First-principles data

With PET-OMAD-S (machine-learned potential), we obtain for BrCl2CsPb (P4/mmm) a formation energy of -1.49 eV/atom.

With rev-vdW-DF2, we obtain for ordered W0.5Mo0.5Te2 (Pmmn) a formation energy of -0.12 eV/atom.

Calculations on ordered Mg0.4Zn0.6O (R3m) with MACE-MPA-0 (machine-learned potential) yield a formation energy of -2.04 eV/atom.

With DFT-PBEsol, we obtain for B2C2Pb (I4/mcm) a formation energy of 0.39 eV/atom.

Calculations on hexagonal MoP with PET-MAD-S 1.6 (machine-learned potential) yield a formation energy of -0.70 eV/atom.

Calculations on a 2D form of ordered NiSe0.5Te0.5 (P4mm) (1L) with PBE+D3(BJ) yield a formation energy of -0.01 eV/atom.

With DFT-PBE, we obtain for ordered In0.5Al0.25Ga0.25Sn2P (P-6m2) a formation energy of 0.06 eV/atom.

Calculations on orthorhombic Ni3Ta with DFT-PBE yield a formation energy of -0.36 eV/atom.

Calculations on MoNbTe8W2 (Pm) with PET-MAD-S 1.6 (machine-learned potential) (remark: doubtful: it includes the strain energy of another functional's geometry) yield a formation energy of -0.23 eV/atom.

With PET-OMat-S (machine-learned potential), we obtain for a 2D form of ordered HfVS1.5Se2.5 a formation energy of -1.07 eV/atom.

With PBE+D3(BJ), we obtain for ordered Al0.5In1.5BPAs2 (C2) (remark: doubtful: it includes the strain energy of another functional's geometry) a formation energy of 0.05 eV/atom.

Calculations on ordered W0.75Mo0.25O2 (Imm2) with DFT (LDA) (remark: doubtful: it includes the strain energy of another functional's geometry) yield a formation energy of -2.35 eV/atom.

With PET-OMat-S (machine-learned potential), we obtain for CoPW (Pnma) a formation energy of -0.45 eV/atom.

With PET-MAD-S 1.6 (machine-learned potential), we obtain for a 2D form of BrCl5Mg3 a formation energy of -2.10 eV/atom.

Calculations on CoFe2Ni (I-4m2) with MACE-MPA-0 (machine-learned potential) yield a formation energy of 0.02 eV/atom.

Calculations on ordered Al0.25In0.5Ga0.25As0.25P0.75 (Cm) with PBEsol+D3(BJ) yield a formation energy of -0.26 eV/atom.

With DFT-PBEsol, we obtain for In5AlN6 (P31m) a formation energy of -0.26 eV/atom.

Calculations on Ir3Pt (Pmmn) with MACE-MPA-0 (machine-learned potential) yield a formation energy of 0.04 eV/atom.

Calculations on ordered ScInAl1.5Ga0.5O6 (R3) with revTPSS (remark: doubtful: it includes the strain energy of another functional's geometry) yield a formation energy of -2.64 eV/atom.

With DFT (r2SCAN), we obtain for Sn5CGe4 (Imm2) (remark: doubtful: it includes the strain energy of another functional's geometry) a formation energy of 0.27 eV/atom.

With DFT-PBE, we obtain for CuO3Os (R-3c) a formation energy of -0.70 eV/atom.

Calculations on ordered Zn0.5Hg0.5B2CSi (Pm) with SCAN (remark: doubtful: it includes the strain energy of another functional's geometry) yield a formation energy of 0.43 eV/atom.

Calculations on LaTe3 (Cmcm) with PBE+D3(BJ) yield a formation energy of -1.11 eV/atom.

Calculations on HfN6TiZr4 (Cm) with DFT-PBE yield a formation energy of -1.64 eV/atom.

With DFT-PBEsol, we obtain for AgC4Li3Mg2O12 (P1) a formation energy of -1.85 eV/atom.

With SevenNet-0 (machine-learned potential), we obtain for Al2NiRu (P4/mmm) a formation energy of -0.73 eV/atom.

Calculations on ordered TiSi0.5Ge0.5 (C2/m) with DFT (r2SCAN) yield a formation energy of -0.50 eV/atom.

Calculations on Al2Cu2NiRh3 (Fmm2) with RPBE (remark: doubtful: it includes the strain energy of another functional's geometry) yield a formation energy of -0.27 eV/atom.

Calculations on C49-Si2Ti with DFT-PBE (remark: doubtful: it includes the strain energy of another functional's geometry) yield a formation energy of -0.55 eV/atom. Experimentally, Si2Ti (Fddd) has a formation enthalpy of -171 kJ/mol (solute-solvent drop calorimetry).

With DFT-PBE, we obtain for ordered CdTe0.75S0.25 (Pm-3m) (remark: doubtful: it includes the strain energy of another functional's geometry) a formation energy of -0.27 eV/atom.

Calculations on Li4N4PbSr3 (I-42m) with revTPSS (remark: doubtful: it includes the strain energy of another functional's geometry) yield a formation energy of -0.36 eV/atom.

Calculations on Hg2S2SeZn (P1) with PET-OMAD-S (machine-learned potential) yield a formation energy of -0.37 eV/atom.